DFT results

compound & symmetry & system & theory & remark & calculated energy gap [eV] & observed \\
\hline
Co$_{4}$GeSi$_{3}$ & R3 & (0001) in-plane biaxial strain of -1.5% & HSEsol & - & 0.00 & - \\
YGaO$_{3}$ & R$\bar{3}$c & at the lattice parameters of GaInO$_{3}$ & HSE06@PBE & - & 5.70 & - \\
TiZrSn$_{2}$O$_{6}$ & P4/mmm & under 8 GPa & PBEsol & - & 1.04 & - \\
alpha-sodium hydroxide & - & - & HSE06@PBE & - & 4.58 & - \\
AgNO$_{2}$ (silver nitrite) & Imm2 & uniaxial strain ε = -1.2% along [100] & LDA & - & 0.77 & - \\
rock-salt titanium mononitride & - & (001) in-plane biaxial strain of +0.75% & r²SCAN+rVV10 & - & 0.00 & unstrained TiN (rock-salt (B1), Fm-3m): band gap 0 eV (a metal, no gap) \\
RuBiO$_{3}$ & R3c & uniaxial strain ε = +0.75% along [0001] & WC & - & 0.00 & - \\
high-temperature clinoenstatite (magnesium metasilicate) & C2/c & at the lattice parameters of MgGeO$_{3}$ & HSE06@PBE & - & 5.72 & unstrained MgSiO3 (enstatite, Pbca): band gap 8.8 eV (300 K, normal-incidence specular reflectance) \\
AlGa$_{2}$As$_{2}$Sb & I$\bar{4}$m2 & - & GW (G0W0 from PBE) & - & 0.85 & - \\
SrRuO$_{3}$ (SRO) & I4/mcm & (001) in-plane biaxial strain of -3% & LAK & - & 0.00 & unstrained SrRuO3 (phase not stated): band gap 0 eV (metallic, no gap) \\
ε-molybdic oxide & - & - & HSE06 & - & 3.08 & MoO3 (orthorhombic alpha-MoO3, Pnma): band gap 3.2 eV \\
ScBaPI2 & P-6m2 & at 6 GPa & PBE0 & - & 1.88 & - \\
LiSbNF & R3m & - & PBE0@PBE & - & 3.03 & - \\
Co$_{3}$ZnC & Pm$\bar{3}$m & at the lattice parameters of MgCo$_{3}$C & SCAN & - & 0.00 & - \\
MoWO$_{6}$ & P2$_{1}$ & - & HSE06@PBE & - & 2.88 & - \\
Ge$_{5}$SiN$_{8}$ & I$\bar{4}$ & - & HSE06@PBE & - & 3.41 & - \\
NbLaC$_{2}$ & P4/mmm & at the lattice parameters of ScNbC$_{2}$ & PBEsol & - & 0.00 & - \\
CdZnS2 & P3m1 & - & HSE06@PBE & - & 2.43 & - \\
SnHfO$_{4}$ & Cmmm & (001) in-plane biaxial strain of +1% & LDA & - & 2.34 & - \\
SnTiBa$_{2}$O$_{6}$ & Fm$\bar{3}$m & (001) in-plane biaxial strain of -2.4% & r²SCANh & - & 4.46 & - \\
GeSb$_{2}$S$_{4}$ & R3m & under 6 GPa & HSE06 & doubtful: the gap is so narrow that the bands may be crossed or inverted & 0.13 & - \\
VTaNb$_{4}$C$_{2}$N$_{4}$ & Cm & - & LDA & - & 0.00 & - \\
Sn$_{2}$Fe$_{3}$Cr$_{3}$ & P$\bar{6}$m2 & uniaxial strain ε = +2% along [0001] & vdW-DF-cx & - & 0.00 & - \\
rock-salt zirconium monocarbide & - & - & optB86b-vdW & - & 0.00 & - \\